Simulation summary

Si [C2/m, #12], (001) slab, 17.3-Å-thick slab passivated with hydrogen
functional: PBEsol
ionization potential: 4.82 eV

HfSSe [P3m1, #156], freestanding sheet, thickness of 2 layers
functional: PBE+D3(BJ)
ionization potential: 5.72 eV

InGaS₂, freestanding sheet
functional: PBEsol
remark: doubtful
ionization potential: 6.55 eV

α-GeSe [Pnma], sheet, 1 layer
functional: LDA
ionization potential: 4.79 eV
measured: GeSe (orthorhombic (GeS-type, Pnma)): ionisation energy = 5.47 eV (photoemission)

NaBiAsBr [R3m, #160], freestanding sheet, 1L
functional: vdW-DF
remark: doubtful
ionization potential: 3.83 eV

AlBr3 [C2/m], sheet, 1 layer
functional: r2SCAN+rVV10
ionization potential: 7.39 eV

As₂Se₃ [R3̄m, #166], freestanding sheet, 1L
functional: PBE+D3
ionization potential: 5.35 eV

hexagonal GeO₂, (0001) slab, t_film = 9.6 Å
functional: PBE
ionization potential: 8.26 eV

Bi₂SbAsSeTe₅ [Pm, #6], freestanding sheet, thickness of 2 layers
functional: PBE+D4
remark: doubtful
ionization potential: 4.92 eV

BiSb [R3m, #160], (112̄0) slab, t_film = 8.8 Å
functional: PBEsol
ionization potential: 4.18 eV

CaZnO2 [R-3m], (11-20) surface, 8.0 Å film
functional: r2SCAN
ionization potential: 4.10 eV

A-type La₂O₃, (112̄0) slab, t_film = 3.9 Å
functional: PBEsol
ionization potential: 4.09 eV

Cd₂SSe [P3m1, #156], (112̄0) slab, t_film = 6.4 Å
functional: HSE06
ionization potential: 6.54 eV

Sb2SeTe2 [R-3m], sheet, 2 layers
functional: r2SCAN+D4
ionization potential: 5.20 eV

In₅P₂AsSb₂ [R3m, #160], (112̄0) slab, t_film = 8.7 Å
functional: PBEsol+D3(BJ)
ionization potential: 4.81 eV

WMoSe₄ [Pmmn, #59], freestanding sheet, thickness of 2 layers
functional: PBEsol
ionization potential: 5.00 eV